First-principles data

Q: What does r2SCAN meta-GGA give for CuAl3O6 (R-3)?
A: The volume is 8.7 Å³ per atom.

Task: estimate the r2SCAN meta-GGA result for AuInHfO5 (P212121).
Answer: volume 13.5 Å³ per atom

Task: estimate the r2SCAN meta-GGA result for Sc2ZrTc (Cmcm).
Answer: volume 21.1 Å³ per atom

Task: estimate the r2SCAN+rVV10 result for Ge2Sb4Se3 (R-3m).
Answer: volume 27.6 Å³ per atom

Q: What does r2SCAN+U give for Cu2V3O6 (P-1)?
A: The volume is 12.1 Å³ per atom.

Q: What does r2SCAN meta-GGA give for ordered Sn0.8Si0.2 (P-6m2)?
A: The volume is 36.4 Å³ per atom.

Q: What does r2SCAN+rVV10 give for triclinic La2W2O9?
A: The volume is 13.3 Å³ per atom.
As measured, it has a volume of 13.37 Å³/atom (293 K, diffraction).

Q: What does r2SCAN+rVV10 give for Sc2Au3P4 (R-3m)?
A: The volume is 20.4 Å³ per atom.

Q: What does r2SCAN meta-GGA give for Mn6Cu3Ga (C2)?
A: The volume is 13.8 Å³ per atom.

Q: What does r2SCAN+rVV10 give for Zr2Te3F2 (P21)?
A: The volume is 25.6 Å³ per atom.

Q: What does r2SCAN meta-GGA give for YZr3C2O2 (R-3m)?
A: The volume is 13.1 Å³ per atom.

Task: estimate the r2SCAN meta-GGA result for Ho2OsAl3 (P63/mmc).
Answer: volume 18.7 Å³ per atom

Q: What does r2SCAN meta-GGA give for FeO3 (Pm-3m)?
A: The volume is 11.8 Å³ per atom.

Q: What does r2SCAN+rVV10 give for GaSnSb (P63mc)?
A: The volume is 30.6 Å³ per atom.

Q: What does r2SCAN meta-GGA give for CrRhSn2 (P-3m1)?
A: The volume is 20.6 Å³ per atom.

Q: What does r2SCAN meta-GGA give for Pd9Pt6Cu17 (Fm-3m)?
A: The volume is 13.2 Å³ per atom.